- CaCoN (P4₂/mmc, no. 131): r²SCAN theoretical electronic band gap 0.19 eV
- As₂O₃ (C2, no. 5): r2SCAN+rVV10 theoretical electronic band gap 3.80 eV [experiment: As2O3 (monoclinic, P21/c): band gap = 4.0 eV]
- Cs₂MnF₆ (Fm3̄m, no. 225): r2SCAN+U theoretical electronic band gap 3.99 eV
- NaAu2 (Fd-3m): r²SCAN theoretical electronic band gap 0.00 eV
- ordered Cs₀.₆Na₀.₂Li₀.₂F (Cm, no. 8): r2SCAN0 theoretical electronic band gap 9.04 eV
- antifluorite Cu₂Se: r²SCAN theoretical electronic band gap 0.00 eV [experiment: band gap = 1.2 eV (fluorite, 300 K, direct, uncertain)]
- SrCa₂Br₆ (P321, no. 150): HSE06 theoretical electronic band gap 5.76 eV
- BaCd(CO3)2 (R-3c): HSE06 theoretical electronic band gap 5.42 eV
- K₃Se₂Cl (P6̄2m, no. 189): HSEsol theoretical electronic band gap 1.70 eV
- Hf₃ZrOs₅Sn (R3̄m, no. 166): HSE06 theoretical electronic band gap 0.65 eV
- Mn₇Pd₉ (I4/mmm, no. 139): r²SCAN theoretical electronic band gap 0.00 eV
- CsMnO₂ (I4̄, no. 82): r2SCAN+U theoretical electronic band gap 0.00 eV
- RaBaSiSeS3 (Pnma): DD-RSH-CAM with spin-orbit coupling theoretical electronic band gap 4.52 eV
- C14 ScOs₂: r²SCAN theoretical electronic band gap 0.00 eV [experiment: band gap = 0 eV (a metal, no gap)]
- TbAuAs₂ (Cmce, no. 64): r²SCAN (remark: 4f levels left out) theoretical electronic band gap 0.00 eV
- NaO₃ (Imm2, no. 44): HSE06 theoretical electronic band gap 3.31 eV
- Li₂PdO₃ (C2/m, no. 12): QSGW theoretical electronic band gap 4.15 eV [experiment: band gap = 2.29 eV (UV-vis diffuse reflectance)]
- POI₃ (P2₁/m, no. 11): HSE06 theoretical electronic band gap 2.51 eV
- β-Ge₃N₄: DD-r2SCANH with spin-orbit coupling theoretical electronic band gap 4.40 eV
- TiVMo₂C₄ (P3̄m1, no. 164): r²SCAN theoretical electronic band gap 0.00 eV
- LuTh₂H₆ (I4/mmm, no. 139): r2SCAN+rVV10 theoretical electronic band gap 0.00 eV
- MnGaSb₂O₆ (P1, no. 1): HSE06 theoretical electronic band gap 2.41 eV
- KCuO₂ (Cmcm, no. 63), non-spin-polarized: r²SCAN theoretical electronic band gap 1.27 eV
- KTlCl4 (I41/a): HSE06 theoretical electronic band gap 3.67 eV
- Cs2RbTaS4 (P21/c): HSE06 theoretical electronic band gap 3.90 eV
- RbSiF5 (Ima2): PBE0 theoretical electronic band gap 10.19 eV
- Fe₉Co₄Si₃ (Fm3̄m, no. 225): r²SCAN theoretical electronic band gap 0.00 eV
- CuGaSi2P4 (I-42m): HSE06 theoretical electronic band gap 1.22 eV
- Sr2MnGe2O6N (P-421m): r²SCAN theoretical electronic band gap 1.67 eV
- La2SnS4 (I-42d): HSE06 theoretical electronic band gap 2.22 eV
- LuCmO3 (Cm): HSE06 theoretical electronic band gap 4.45 eV
- Sc₂CuAl₃ (Cmcm, no. 63): r²SCAN theoretical electronic band gap 0.00 eV